Simulation summary

* ScCu$_3$ (space group I4/mmm, no. 139): r2SCAN volumetric mass density 7.05 g/cm^3, decomposition energy ΔE$_d$ (compound minus competing phases) 71 meV per atom, cohesion energy 4.08 eV per atom, DOS(E$_F$) 0.38 per eV per atom
* La$_3$Bi(110) surface (space group Pm$\bar{3}$m, no. 221): PBE work function 2.7 eV
* U3Fe2Si7 (space group Cmmm): r2SCAN average volume per atom 16 A^3/atom [measured: volume 16.44 Å³/atom (diffraction)]
* KHg$_2$(SO$_3$)Cl$_3$ (space group Cmc2$_1$, no. 36): HSE06+D3 calculated min. direct gap 4.27 eV, volumetric mass density 4.86 g/cm^3, decomposition energy ΔE$_d$ (compound minus competing phases) 67 meV per atom
* BaEuF$_4$ (space group R$\bar{3}$m, no. 166): r2SCAN formation energy from the elements -4.1 eV per atom
* NaInO$_2$ (space group I4$_1$/amd, no. 141): r2SCAN decomposition energy ΔE$_d$ (compound minus competing phases) 58 meV per atom
* Rb2Li3InS4 (space group P42/nnm): r2SCAN net magnetization 0.0 μB per atom
* BaMgPt(001) surface (space group P4/nmm, no. 129): r2SCAN work function 2.2 eV
* Ca$_3$H$_2$F$_4$ (space group P$\bar{3}$m1, no. 164): r2SCAN+rVV10 calculated electronic band gap 5.3 eV
* α-MgCl$_2$ (space group R$\bar{3}$m, no. 166): r2SCAN+rVV10 volumetric mass density 2.18 g/cm^3, decomposition energy ΔE$_d$ (compound minus competing phases) 16 meV per atom, cohesion energy 3.69 eV per atom [measured: density 2.3 g/cm³ (298 K), cohesive energy 247 kcal/mol (total bonding energy per mole of formula units)]
* PdS$_2$ (space group Pnnm, no. 58): r2SCAN formation energy from the elements -0.3 eV per atom [measured: PdS2 (Pbca): formation enthalpy -19.4 kcal/mol, or -0.28 eV/atom (298 K)]
* Be-doped GaAs (10^17.5 cm⁻³) grown at 750 °C with an anion share of 0.8: VASP (PBEsol with hybrid band edges) (remark: in holes, at the solubility limit) base-10 logarithm of the doping limit per cm³ 19.94
* Li$_3$CuO$_2$ (space group Ibam, no. 72): rev-vdW-DF2 formation energy from the elements -1.6 eV per atom
* AlB2-type ScB$_2$ (space group P6/mmm, no. 191): PBE volumetric mass density 3.67 g/cm^3, decomposition energy ΔE$_d$ (compound minus competing phases) -448 meV per atom, cohesion energy 6.38 eV per atom, DOS(E$_F$) 0.32 per eV per atom [measured: density 3.67 g/cm³ (hexagonal)]
* Nd$_2$NiGe$_3$ (space group Pmm2, no. 25): r2SCAN (remark: 4f moments left out) net magnetization 0.0 μB per atom
* Na3Sc2O4F (space group R-3m): r2SCAN formation energy from the elements -3.1 eV per atom
* PbSiO4 (space group I41/amd): HSE06 calculated electronic band gap 2.0 eV
* Al$_2$In$_2$As$_3$Sb on AlGaSb$_2$ (ε = +0%) with cation-first stacking: VASP (PBE) (remark: positive if it keeps its carrier in the second material) valence-band discontinuity ΔE$_V$ 0.269 eV, CBM offset -0.475 eV
* Ca2MnIrSi2 (space group P-4m2): r2SCAN net magnetization 0.5 μB per atom
* Cs4ICl3 (space group Im-3m): r2SCAN+rVV10 volumetric mass density 4.19 g/cm^3, decomposition energy ΔE$_d$ (compound minus competing phases) 45 meV per atom, cohesion energy 3.22 eV per atom
* tetragonal Co₂TbSi₂ (space group I4/mmm): r2SCAN formation energy from the elements -0.8 eV per atom
* LiCuSe (space group P4/nmm): r2SCAN formation energy from the elements -0.7 eV per atom
* CdBe$_3$Se$_4$ (space group I$\bar{4}$2m, no. 121): r2SCAN+rVV10 average volume per atom 19 A^3/atom
* ScThAsTe$_2$ (space group Cmcm, no. 63): r2SCAN incompressibility 64 GPa, modulus of rigidity (G) 35 GPa, Young modulus 90 GPa